[DFT (PBEsol)] AgAsCa (space group No. 194), +2% uniaxial strain along [11-20]: volume = 22 Å^3/atom; vs lab value: unstrained AgAsCa (P-62m): volume 21.32 Å³/atom (diffraction)